[PBEsol] 21R-silicon carbide (space group R3m, #160), (10-10) plane strained biaxially by +1.6%: directional harmonic mean hole mass ⟨1/mh*⟩⁻¹ = 0.628 m_e, E_strained − E_unstrained = 8.722 meV/atom, mean biaxial stress (tension positive) = 8.298 GPa [lab value: unstrained SiC (phase not stated): hole mass = 1 m_e (mean value)]
[r2SCAN+D3(BJ)] hcp elemental silver (space group P63/mmc, #194), (11-20) plane strained biaxially by +1.5%: electronic density of states near the Fermi level (within about 0.2 eV) = 0.275 states/eV per atom, ⟨vF⟩ = 13.98 10⁵ m/s
[PET-OMat-S+D3(BJ) (machine-learned potential)] selenium (Se) (space group P3121, #152), (0001) plane strained biaxially by -3% (remark: without LO-TO splitting): highest-frequency Γ mode without LO–TO splitting = 200 cm^-1 [lab value: unstrained Se (trigonal, P3121): highest zone-centre phonon = 233 cm⁻¹ (vibrational spectroscopy)]
[PBEsol] Al6Sb5As (space group Pm, #6): V/N = 28.2 Å³ per atom
[Tersoff (force field)] GeSi7 (space group C2/m), +1.5% biaxial strain in the (010) plane: E_strained − E_unstrained = 5.502 meV/atom, mean biaxial stress (tension positive) = 2.821 GPa
[PBEsol+SOC] palladium ditelluride (PdTe2) (space group P-3m1, #164), at a pressure of 1.5 GPa: electronic density of states near the Fermi level (within about 0.2 eV) = 0.503 states/eV per atom, ⟨vF⟩ = 6.158 10⁵ m/s
[PBE] CrNb3CN2 (space group I4mm, #107), at a pressure of 6 GPa: computed energy band gap = 0.00 eV
[PBEsol] CsAsCl4 (space group Cmmm, #65): formation enthalpy = -1.09 eV/atom
[LDA] CaZn5 (space group P6/mmm): V/N = 15.9 Å³ per atom
[MS2] SiGeO4 (space group F-43m, #216) (remark: doubtful: it includes the strain energy of another functional's geometry): formation enthalpy = -2.19 eV/atom
[PET-MAD-S 1.6+D3(BJ) (machine-learned potential)] SnZnO2 (space group Pmm2, #25), at a pressure of 2 GPa: V/N = 15.1 Å³ per atom
[PBEsol] RhLi4H4 (space group I4/m, #87) (remark: doubtful): c lattice constant = 4.073 angstrom [lab value: a = 6.338, c = 4.113 Å (tetragonal, single crystal, single-crystal X-ray diffraction)]
[PBEsol] Ti3C2Ge (space group P63/mmc), +0.75% biaxial strain in the (0001) plane (remark: without LO-TO splitting): highest-frequency Γ mode without LO–TO splitting = 672 cm^-1 [lab value: unstrained Ti3C2Ge (P63/mmc): highest zone-centre phonon = 664 cm⁻¹ (highest Raman-active mode, A1g, Raman spectroscopy)]
[PBEsol] HfVO4 (space group Pc), at 7.5 GPa: electronic density of states near the Fermi level (within about 0.4 eV) = 0.342 states/eV per atom, spin polarization around the Fermi energy = 96.35 %, maximum local spin moment = 0.979 μ_B
[PBE] AgTa (space group Cmmm, #65), in the unit cell of WAg: average distance from each atom to its closest neighbor = 2.705 angstrom, mean distance d_avg of the 14 nearest atoms from the Ta site = 2.994 angstrom
[r²SCAN] cesium sodium lanthanum chloride (Cs2NaLaCl6) (space group I4/mmm, #139): length of lattice vector a = 7.764 angstrom, c lattice constant = 10.98 angstrom, density = 3.214 g/cc, average distance from each atom to its closest neighbor = 2.961 angstrom [lab value: Cs2NaLaCl6 (elpasolite, Fm-3m): density = 3.26 g/cm³ (single crystal, Ce-doped)]
[PBE] NiVSi (space group F-43m, #216): magnetic moment per atom = 0.31 μ_B/atom
[LDA] VTiCN (space group P4/mmm, #123): electronic density of states near the Fermi level (within about 0.2 eV) = 0.528 states/eV per atom, ⟨vF⟩ = 4.918 10⁵ m/s
[SevenNet-l3i5 (machine-learned potential)] PbCsCl2Br perovskite (space group P4/mmm, #123) (remark: without LO-TO splitting): highest-frequency Γ mode without LO–TO splitting = 105 cm^-1
[SevenNet-l3i5 (machine-learned potential)] NbTaNa2O6 (space group Pmm2, #25): formation enthalpy = -2.52 eV/atom
[RPBE] Ca2SbF (space group P4/mmm): formation enthalpy = -2.13 eV/atom
[LDA] Cd2C (space group Fm-3m): Poisson's ratio from the Hill-averaged bulk and shear moduli = 0.332, polycrystalline longitudinal elastic wave velocity vl = 4.493 km/s, shear sound speed (polycrystalline) = 2.255 km/s, θD from elastic constants = 300.8 K
[PBEsol] hcp gold (space group P63/mmc, #194): lowest optical phonon frequency at Γ (imaginary shown as negative) = 40.54 cm^-1
[PET-OMAD-S (machine-learned potential)] Cd4SSeTe2 (space group P3m1, #156): formation enthalpy = -0.46 eV/atom
[PBE] TiNi (space group P-6m2), on the lattice of TiCu: average distance from each atom to its closest neighbor = 2.706 angstrom, mean distance d_avg of the 12 nearest atoms from the Ni site = 2.734 angstrom
[PBE] double perovskite TaBa2ScO6, P4/mmm-ordered, unlike-pair fraction 100%: energy per atom referenced to the Pmm2 atomic arrangement = -56.62 meV/atom
[r²SCAN] In5P3As2 (space group Cm, #8), ε_[010] = +1.2%, uniaxial: maximum first-shell As–neighbour separation r_max = 2.641 angstrom, mean transverse normal strain = -0.331 %
[PBE] AlGa2As3 (space group P3m1, #156), (10-10) plane strained biaxially by -1.6%: c lattice constant = 9.808 angstrom, density = 4.643 g/cc, average distance from each atom to its closest neighbor = 2.465 angstrom, distance from gallium to the closest atom in its first coordination shell = 2.466 angstrom, maximum first-shell Ga–neighbour separation r_max = 2.492 angstrom, strain along the (10-10) plane normal = 0.989 %
[PBEsol] Ge2ZrSnO6 (space group R3m), at 6 GPa: volumetric change = -4.893 %
[GW (G0W0@PBE)] PbGeSSe (space group R3m): computed smallest valence-to-conduction band gap at the same k-point = 0.237 eV
[PBEsol] HfBaN2 (space group R3m, #160), (0001)-plane biaxial strain: +2.4%, cell clamped out of plane: lowest optical phonon frequency at Γ (imaginary shown as negative) = 74.37 cm^-1, one-third of the trace of the high-frequency dielectric tensor = 6.949
[PBEsol] AuCu3-type In3Y: lowest optical phonon frequency at Γ (imaginary shown as negative) = 94.74 cm^-1